Calculated properties

Formula & Space group & Case & Theory & Remark & Result & experiment \\
\hline
La$_{2}$InCuSi$_{2}$ & P-6m2 & in the unit cell of La$_{2}$AgCuSi$_{2}$ & LDA & - & near-Fermi-level density of states (DOS, window half-width ≈ 0.2 eV) 0.739 states/eV per atom & - \\
alpha-gallium nitride & - & applied [0001]–[1-100] shear of +3% & GGA-PBEsol & without LO-TO splitting & maximum zone-center phonon frequency (no LO-TO splitting) 677 1/cm & unstrained GaN (P63mc): highest zone-centre phonon = 692 cm⁻¹ (300 K, inelastic x-ray scattering) \\
B2NP & P-4m2 & - & PET-OMAD-S (machine-learned potential) & - & frequency of the lowest Γ-point optical mode (negative values denote imaginary frequencies) 276.0 1/cm; average κ$_{L}$ at 300 K 89.20 W/m·K; lattice contribution to the thermal conductivity normal to the c axis at 300 K 92.16 W/m·K; lattice contribution to the c-axis thermal conductivity at 300 K 83.28 W/m·K; isotropic average of the lattice thermal conductivity tensor at 300 K in the absence of isotopic disorder 94.67 W/m·K & - \\
alpha-nitrogen & Pa-3 & at a pressure of 3 GPa & SevenNet-0+D3(BJ) (machine-learned potential) & - & volume per atom 15 Å³ per atom & - \\
Cu$_{3}$TaSe$_{3}$Te & R3m & - & PET-OMAD-S+D3(BJ) (machine-learned potential) & - & frequency of the lowest Γ-point optical mode (negative values denote imaginary frequencies) 61.73 1/cm; average κ$_{L}$ at 300 K 4.157 W/m·K; lattice contribution to the thermal conductivity normal to the c axis at 300 K 4.030 W/m·K; lattice contribution to the c-axis thermal conductivity at 300 K 4.409 W/m·K; isotropic average of the lattice thermal conductivity tensor at 300 K in the absence of isotopic disorder 4.198 W/m·K & - \\
LaInO$_{3}$ (lanthanum indate) & P6$_{3}$/mmc & -3% axial strain in the [11-20] direction & HSE & - & volume per atom 15 Å³ per atom & unstrained LaInO3 (Pnma): volume = 13.97 Å³/atom (295 K, diffraction) \\
Sr$_{2}$HfPtO$_{6}$ & C2/m & biaxially strained by +3% in the (001) plane, cell otherwise fixed & r²SCAN & without LO-TO splitting & maximum zone-center phonon frequency (no LO-TO splitting) 749 1/cm & - \\
δ-tungsten mononitride & P-6m2 & applied [1-100]–[11-20] shear of +1.8% & r2SCAN+rVV10 & - & near-Fermi-level density of states (DOS, window half-width ≈ 0.2 eV) 0.493 states/eV per atom; average v$_{F}$ 7.379 10⁵ m/s; E$_{strained}$ − E$_{unstrained}$ 2.630 meV per atom; shear stress 4.579 GPa & - \\
1T-HfSe2 & P-3m1 & - & rVV10 & - & average κ$_{L}$ at 300 K 6.261 W/m·K; lattice contribution to the thermal conductivity normal to the c axis at 300 K 8.395 W/m·K; lattice contribution to the c-axis thermal conductivity at 300 K 1.994 W/m·K; isotropic average of the lattice thermal conductivity tensor at 300 K in the absence of isotopic disorder 6.312 W/m·K & - \\
Ti$_{2}$V$_{3}$Cr & R-3m & - & r²SCAN & - & volume per atom 14 Å³ per atom & - \\
CrCo$_{2}$ & Fmmm & - & GGA-PBEsol & doubtful: it relaxed to a cell whose proportions differ from the given one's by over 8% & formation enthalpy 0.1 eV/atom & - \\
BaZn2SiGe & Imm2 & on the lattice of BaZn2AlGe & r²SCAN & - & mean NN distance 2.727 angstrom; ⟨d$_{NN}$⟩ (Si site, 4-fold coordination) 2.595 angstrom & - \\
BaCaOsO$_{6}$ & P3 & - & MS0 & - & electron band mass 1.38 m_e & - \\
ordered CaS$_{0.25}$Se$_{0.75}$ & Cmmm & -1.2% isotropic strain within the (001) plane & GGA-PBEsol & - & E$_{strained}$ − E$_{unstrained}$ 2.530 meV per atom; average in-plane stress (tensile positive) -1.402 GPa & - \\
Ru$_{3}$Ni & P-6m2 & - & PET-OMat-S (machine-learned potential) & - & arithmetic mean of the Voigt and Reuss shear moduli 137.2 GPa; VRH-averaged elastic modulus E 350.7 GPa; C$_{11}$ 468.4 GPa; C$_{12}$ 162.7 GPa; C$_{13}$ 154.9 GPa; C$_{33}$ 484.6 GPa & - \\
MgVO$_{3}$ & Cmcm & -1% axial strain in the [001] direction & r²SCAN & - & frequency of the lowest Γ-point optical mode (negative values denote imaginary frequencies) 93.35 1/cm & - \\
ZrSn2Se6 & P-3m1 & - & rVV10 & doubtful: the gap is so narrow that the bands may be inverted & electron band mass 0.43 m_e & - \\
zinc-blende Si$_{0.5}$Ge$_{0.5}$ & F-43m & - & GGA-PBEsol & - & average κ$_{L}$ at 300 K 113.5 W/m·K; isotropic average of the lattice thermal conductivity tensor at 300 K in the absence of isotopic disorder 155.8 W/m·K & - \\
Ca$_{3}$In$_{2}$Ga & Cmmm & - & HSE & - & frequency of the lowest Γ-point optical mode (negative values denote imaginary frequencies) 31.65 1/cm & - \\
CaNiPN & P4/nmm & - & MACE-MPA-0 (machine-learned potential) & - & formation enthalpy -1.0 eV/atom & - \\
Ti2HfZn3 & P4/mmm & - & HSE & - & calculated bandgap 0.0 eV & - \\
CoSi (cobalt monosilicide) & Pnma & - & LDA (VWN) & - & near-Fermi-level density of states (DOS, window half-width ≈ 0.2 eV) 0.580 states/eV per atom & - \\
YIn$_{3}$ & P6$_{3}$/mmc & - & rVV10 & - & volume per atom 26 Å³ per atom & YIn3 (Pm-3m): volume = 24.33 Å³/atom (diffraction) \\
SnN & P-62m & - & optB88-vdW & - & volume per atom 15 Å³ per atom & - \\
GaAl2N3 & Imm2 & - & HSE & - & volume per atom 11 Å³ per atom & - \\
Ca$_{2}$Zn$_{2}$SiGe & P-6m2 & - & GGA-PBEsol & - & formation enthalpy -0.5 eV/atom & - \\
CoFePt$_{2}$ & I-4m2 & - & AM05 & not the ground state & volume per atom 13 Å³ per atom & - \\
YIn$_{2}$ScN$_{4}$ & Pm & in the unit cell of YIn$_{2}$GaN$_{4}$ & HSE & - & calculated direct gap E$_{g}$,dir 2.300 eV & - \\
SrTiPt$_{2}$Al & I-4m2 & - & GGA-PBEsol & - & formation enthalpy -0.8 eV/atom & - \\
TaMo$_{3}$Ni$_{2}$ & Fmm2 & - & PBEsol+DMFT & - & calculated bandgap 0.0 eV & - \\
ordered Sn$_{0.375}$Ge$_{0.625}$ & R3m & - & PET-MAD-S 1.6 (machine-learned potential) & - & formation enthalpy 0.1 eV/atom & - \\
Fr5CuO2Te & P4/mmm & -3% biaxial strain in the (110) plane & HSE & - & frequency of the lowest Γ-point optical mode (negative values denote imaginary frequencies) 24.72 1/cm & - \\